{"formula": "Ba3InFeO6", "sg": "R-3c", "xc": "PBE+U", "net magnetization [μB/atom]": 0.0}
{"formula": "YGa3O6", "sg": "R3", "case": "-1% biaxial strain in the (0001) plane", "xc": "DFT (PBE)", "E(ε) − E(0) [meV per atom]": 2.633, "mean in-plane stress (negative in compression) [GPa]": -3.816}
{"formula": "Sn2SbNbO6", "sg": "Pmm2", "xc": "DFT (PBEsol)", "volume per atom [Å³/atom]": 15}
{"formula": "SrPbHfTiO6", "sg": "I-4", "case": "+1% equibiaxial strain in (100)", "xc": "DFT (PBE)", "remark": "doubtful", "direction-averaged hole mass m_h (harmonic mean) [mₑ]": 1.108}
{"formula": "WS2", "sg": "P6_3/mmc", "case": "at 3 GPa", "xc": "PBE0@PBE", "calculated band gap [eV]": 1.9, "experiment": "WS2 (P63/mmc) at ambient pressure: band gap = 1.35 eV (indirect, bulk)"}
{"formula": "Pd2Si", "sg": "P6_3/mmc", "case": "at 20 GPa", "xc": "DFT (r2SCAN)", "N(E) within ~0.2 eV of E_F [states/eV per atom]": 0.373}
{"formula": "ordered Ga0.5Al0.5P", "sg": "P3m1", "case": "uniaxial ε_[0001] = +1.6%, ε_⊥ = 0", "xc": "GFN1-xTB (tight binding)", "remark": "without LO-TO splitting", "maximum zone-center phonon frequency (no LO-TO splitting) [cm^-1]": 362}
{"formula": "Hf7Nb2", "sg": "P-6m2", "xc": "DFT (r2SCAN)", "N(E) within ~0.2 eV of E_F [states/eV per atom]": 0.955}
{"formula": "GeSc2S2Te2", "sg": "Cm", "case": "at 4 GPa", "xc": "DFT (r2SCAN)", "calculated direct band gap [eV]": 0.468}
{"formula": "cubic BaSnO3", "xc": "RPBE", "remark": "doubtful: it includes the strain energy of another functional's geometry", "ΔH_f [eV/atom]": -2.0}
{"formula": "ZrSSe", "case": "2D slab, in-plane strain: +1.5%, biaxial", "xc": "DFT (r2SCAN)", "calculated band gap [eV]": 1.3}
{"formula": "SnBi2Se4", "sg": "Fmmm", "xc": "GFN1-xTB (tight binding)", "energy per atom referenced to the I-4m2 atomic arrangement [meV per atom]": 9.762}
{"formula": "CuPt-ordered In0.5Ga0.5As", "sg": "R3m", "case": "under biaxial strain of +2.4% in the (0001) plane, other dimensions fixed", "xc": "DFT (PBE)", "remark": "doubtful: so small a gap may close between the k-points", "calculated band gap [eV]": 0.0, "experiment": "In0.5Ga0.5As (alloy, F-43m): band gap = 0.72 eV (polycrystal, 300 K, direct, n = 5e16 to 2.5e18 cm-3, photoconductivity)"}
{"formula": "GaP", "sg": "R-3m", "case": "-2.4% biaxial strain in the (10-10) plane", "xc": "DFT (LDA)", "volume per atom [Å³/atom]": 19, "experiment": "unstrained GaP (F-43m): volume = 20.24 Å³/atom (diffraction)"}
{"formula": "ScLuO3", "sg": "P3m1", "xc": "SevenNet-l3i5+D3(BJ) (machine-learned potential)", "remark": "doubtful: the cell is unstable against strain in DFT", "elastic stiffness c44 [GPa]": 90.93, "ν_H": 0.383, "longitudinal wave velocity of the polycrystalline aggregate [km s⁻¹]": 5.401, "aggregate shear-wave velocity V_S [km s⁻¹]": 2.352, "Debye temperature derived from elastic moduli [K]": 348.1}
{"formula": "sinoite (Si2N2O)", "case": "at 20 GPa", "xc": "revPBE+D3", "calculated band gap [eV]": 5.6}